Calculated properties

formula  space group  system  method  remark  cell volume per atom [Å^3/atom]  observed
Pd  -  -  SevenNet-l3i5 (machine-learned potential)  -  15  volume 14.71 Å³/atom (diffraction)
tetragonal PbTiO3  P4mm  at 8 GPa  DFT-PBEsol  -  12  PbTiO3 (P4mm) at ambient pressure: volume 12.67 Å³/atom (158 K, diffraction)
sphalerite (ZnS)  -  pressurized to 7.5 GPa  DFT-PBEsol  -  18  ZnS (F-43m) at ambient pressure: volume 19.78 Å³/atom (diffraction)
antifluorite Rb2Se  -  (001)-plane biaxial strain: -1.2%  DFT-PBEsol  -  41  unstrained Rb2Se (Fm-3m): volume 42.97 Å³/atom (diffraction)
rock-salt BaS  Fm-3m  +2% biaxial strain in the (001) plane  PBE+D3(BJ)  -  34  unstrained BaS (Fm-3m): volume 32.58 Å³/atom (diffraction)
monoclinic NaLi2Co3O6  C2/m  -  PET-OMAD-S (machine-learned potential)  -  8  -
cubic BN  F-43m  -  DFT-PBE  -  6  volume 5.91 Å³/atom (diffraction)
WP  P-6m2  -  PET-OMAD-S (machine-learned potential)  -  14  WP (Pnma): volume 14.39 Å³/atom (diffraction)
cubic RbK3Br4  Pm-3m  -  DFT-PBEsol  -  37  -
B2 ZrRu  Pm-3m  -  MACE-MPA-0 (machine-learned potential)  -  18  volume 17.16 Å³/atom (diffraction)
cubic Na2Te  Fm-3m  -3% axial strain in the [001] direction  DFT-PBEsol  -  31  unstrained Na2Te (Fm-3m): volume 32.60 Å³/atom (diffraction)
rutile GeO2  -  -  DFT-PBE  -  10  volume 9.20 Å³/atom (diffraction)
delafossite CuGaO2  R-3m  -  DFT (LDA)  -  11  volume 11.32 Å³/atom (diffraction)
AuIn2  Fm-3m  +2% uniaxial strain along [110]  DFT-PBE  -  25  unstrained AuIn2 (Fm-3m): volume 22.91 Å³/atom (diffraction)
cubic HgF2  Fm-3m  -2.4% axial strain in the [111] direction  DFT-PBEsol  -  14  unstrained HgF2 (Fm-3m): volume 14.17 Å³/atom (diffraction)
WC-type ZrTe  -  -  DFT-PBE  -  25  volume 23.68 Å³/atom (diffraction)
HfSiC2  P3m1  -  MACE-MPA-0 (machine-learned potential)  doubtful: it relaxed to a cell whose proportions differ from the given one's by over 8%  13  -
trigonal SrGaGeH  P3m1  -  DFT-PBEsol  -  19  -
bcc Rb  -  pressurized to 1.5 GPa  DFT-r2SCAN  -  69  Rb (Im-3m) at ambient pressure: volume 87.10 Å³/atom (5 K, diffraction)
hexagonal Na5Mg  P-62m  -  DFT-PBEsol  -  32  -
trigonal SnAl2C2  P-3m1  -  LAK  -  14  -
tetragonal WMoN  I4_1md  -  MACE-MPA-0 (machine-learned potential)  -  12  -
cubic antiperovskite Ca3NSb  -  -  DFT-PBEsol  -  22  volume 22.87 Å³/atom (diffraction)
cubic KF  Fm-3m  -  DFT (LDA)  -  17  volume 19.11 Å³/atom (diffraction)